DFT results

r²SCAN+rVV10 gives Ge substituting for As in zinc-blende AlAs [F-43m] (1 in 27) (remark: doubtful: it includes the strain energy of another functional's geometry) a substitutional energy of 2.26 eV.

r2SCAN meta-GGA gives the (010) surface plane of wolframite-type InTaO4 (17.4 Å slab) an electron affinity (EA) of 3.54 eV.

PBE0@PBE gives the (001) surface plane of Ge (hydrogen-terminated film, 8.5 Å thick) an ionization potential (IP) of 5.45 eV.

DFT (PBEsol) predicts that InGaAl2O6 [Pm] has a V/N of 10.8 Å³/atom.

r2SCAN meta-GGA gives a neutral Mn vacancy in MnFePtNi [P4mm] (32-atom cell) a DOS within ~0.4 eV of EF of 0.588 states/eV per atom, a DOS spin polarization near EF of -44.63 %, a M_tot per cell of 59.71 μB and a largest on-site spin moment of 3.757 μB.

DFT-LDA gives the (0001) surface plane of alpha2-Ti3Al (4.6 Å slab) a work function Φ of 4.40 eV.

PBE+D3(BJ) predicts that an atomically thin sheet of In3Se2S [Cm, #8] (1 ML) has an electron affinity (EA) of 4.40 eV.

DFT-LDA gives a (001)-cut slab of ZrSiO4 (thickness ~8 Å, Se replacing the outermost O atoms) an electron affinity (EA) of 4.52 eV.

DFT (PBEsol) predicts that InSe [Pnnm, #58] has a V/N of 25.5 Å³/atom.

DFT (PBE) predicts that the (11-20) surface plane of CoPd [R-3m, #166] (8.0 Å slab) has a work function Φ of 4.56 eV.

DFT (PBE) predicts that the (010) surface of Ir3Pt [Pmmn] (5.8 Å film) (remark: doubtful: it includes the strain energy of another functional's geometry) has a surface energy σ of 2.63 J/m2.

optB86b-vdW gives the (11-20) surface plane of PbCdTe2 [R-3m, #166] (6.6 Å slab) an electron affinity (EA) of 4.64 eV.

r2SCAN meta-GGA gives the (111) surface plane of C [Fd-3m, #227] (hydrogen-terminated film, 18.6 Å thick) a calculated minimum vertical band gap of 3.001 eV. As measured, bulk C (Fd-3m) has a smallest direct gap of 7.3 eV (ultraviolet reflectance with Kramers-Kronig analysis).

HSE06 hybrid DFT predicts that InGa2P3 [P63mc] has a calculated largest gap near EF of 1.757 eV and a calculated HOMO-LUMO energy gap ΔEHL of 1.757 eV.

vdW-DF predicts that the (110) surface plane of OsRuB4 [Pmm2, #25] (9.7 Å slab) has a work function Φ of 5.33 eV.

DFT (PBE) gives the point defect Ag_Cd (site 2 of 2) in MgCd2Zn3O6 [P3m1, #156] (substitution level 1/6) (remark: doubtful: the moment doesn't fit the electron count, so bands are partly filled on this k-mesh) a M_tot per cell of 0.821 μB and a largest on-site spin moment of 0.231 μB.